Computed values

formula, symmetry, system, functional, remark, result, measured
orthorhombic ZnTa3N, No. 63, at 6 GPa, HISS, -, average DOS within approximately ±0.2 eV of the Fermi level 0.240 states/eV per atom, -
D019 GaFe3, No. 194, -2% strain applied along the [0001] axis, PBEsol, -, "average DOS within approximately ±0.2 eV of the Fermi level 0.765 states/eV per atom; spin polarisation of the electronic states near the Fermi level 19.25 %; max. atomic spin moment m_s 2.078 μB; spin-orbit-induced magnetic anisotropy energy (positive for an easy axis) -0.169 meV per atom; MCA energy density (+ easy axis, − easy plane) -2.365 MJ/m³; orbital magnetic moment of the most magnetic element 0.049 μB", "unstrained GaFe3 (Fm-3m): ordered moment = 2.18 μB (for Fe, 298 K, site D)"
cubic SnIr7, No. 225, +1.6% strain applied along the [110] axis, HSE06, -, average DOS within approximately ±0.2 eV of the Fermi level 0.514 states/eV per atom, -
orthorhombic ZrSi (zirconium monosilicide), No. 65, -, LDA, -, average DOS within approximately ±0.2 eV of the Fermi level 0.481 states/eV per atom; average electron speed at the Fermi level 4.331 10⁵ m/s, -
GePoTe, P21/m, -, LDA+SOC, doubtful, average DOS within approximately ±0.2 eV of the Fermi level 0.379 states/eV per atom, -
rocksalt indium arsenide, No. 225, at 2 GPa, LAK, -, average DOS within approximately ±0.2 eV of the Fermi level 0.545 states/eV per atom; average electron speed at the Fermi level 7.445 10⁵ m/s, -
Ta5W4Mo, P4/mmm, +1.5% uniaxial strain along [110], HSE06, -, average DOS within approximately ±0.2 eV of the Fermi level 0.611 states/eV per atom; E(ε) − E(0) 2.365 meV per atom; uniaxial stress σ (positive in tension) 2.670 GPa, -
Zr8Pt, I4/mmm, -, PBEsol, -, average DOS within approximately ±0.2 eV of the Fermi level 1.486 states/eV per atom, -
FeCo4Ga3, R-3m, -1% biaxial strain in the (0001) plane, PBEsol, -, average DOS within approximately ±0.2 eV of the Fermi level 0.454 states/eV per atom; spin polarisation of the electronic states near the Fermi level 46.27 %; max. atomic spin moment m_s 2.703 μB; E(ε) − E(0) 3.131 meV per atom; ⟨σ_∥⟩ (tension positive) -4.303 GPa, -
rhombohedral ZnBe2Mg2Te5, No. 160, at 2 GPa, PBEsol, -, average DOS within approximately ±0.2 eV of the Fermi level 0.243 states/eV per atom, -
ScRu2GeSi, I4mm, -, MVS, -, average DOS within approximately ±0.2 eV of the Fermi level 0.546 states/eV per atom, -
orthorhombic Ga2IrLa, No. 63, -, HSE06, -, average DOS within approximately ±0.2 eV of the Fermi level 0.490 states/eV per atom, -
cubic MoMnBa2O6, No. 225, at 10 GPa, PBEsol, doubtful, average DOS within approximately ±0.2 eV of the Fermi level 0.289 states/eV per atom; spin polarisation of the electronic states near the Fermi level -60.31 %; max. atomic spin moment m_s 1.740 μB, "MoMnBa2O6 (Fm-3m): ordered moment = 3.87 μB (for Mn, in a non-collinear model, at 1.5 K, by neutron diffraction, on a powder)"
cubic PbFeBa2O6, No. 225, at 12 GPa, HSE06, not the ground state, average DOS within approximately ±0.2 eV of the Fermi level 0.086 states/eV per atom; spin polarisation of the electronic states near the Fermi level 100 %; max. atomic spin moment m_s 3.575 μB, -
orthorhombic ZnIr3La4, No. 25, "under uniaxial strain of +4.5% in the [100] direction, other dimensions fixed", vdW-DF-cx, -, average DOS within approximately ±0.2 eV of the Fermi level 0.685 states/eV per atom, -
rhombohedral InAg2ZnLa4, No. 166, -, PBEsol, -, average DOS within approximately ±0.2 eV of the Fermi level 1.106 states/eV per atom, -
monoclinic In3NiAg4, No. 10, ε_biax = +3% in the (100) plane, r2SCAN, -, average DOS within approximately ±0.2 eV of the Fermi level 0.340 states/eV per atom, -
B20 chromium monogermanide, No. 198, -0.75% strain applied along the [111] axis, rev-vdW-DF2, -, average DOS within approximately ±0.2 eV of the Fermi level 1.012 states/eV per atom; spin polarisation of the electronic states near the Fermi level 25.20 %; max. atomic spin moment m_s 0.720 μB, -
B19 TiPd, Pmma, -, PBEsol, -, average DOS within approximately ±0.2 eV of the Fermi level 1.178 states/eV per atom; average electron speed at the Fermi level 2.966 10⁵ m/s, -
SnSeTe, Immm, at 4.5 GPa, optB86b-vdW, -, average DOS within approximately ±0.2 eV of the Fermi level 0.303 states/eV per atom, -
AgCu4NiSn2, Pm, +1% biaxial strain in the (010) plane, WC, -, average DOS within approximately ±0.2 eV of the Fermi level 0.396 states/eV per atom; E(ε) − E(0) 1.488 meV per atom; ⟨σ_∥⟩ (tension positive) 1.555 GPa, -
orthorhombic Rh5Ta, No. 65, ε_biax = +0.5% in the (010) plane, HSE06, -, average DOS within approximately ±0.2 eV of the Fermi level 0.492 states/eV per atom; E(ε) − E(0) 1.007 meV per atom; ⟨σ_∥⟩ (tension positive) 2.246 GPa, -
Ca5PdAg4, P4/mmm, -, HSE06, -, average DOS within approximately ±0.2 eV of the Fermi level 0.465 states/eV per atom; Hill-averaged shear modulus G_H 18.64 GPa; VRH Young's modulus 48.14 GPa; elastic stiffness constant C11 62.48 GPa; elastic stiffness constant C12 26.04 GPa; elastic stiffness constant C13 28.32 GPa, -
hexagonal ZnSc6Se2, No. 189, at the lattice parameters of Sc6ZnTe2, PBEsol, -, average DOS within approximately ±0.2 eV of the Fermi level 1.394 states/eV per atom, -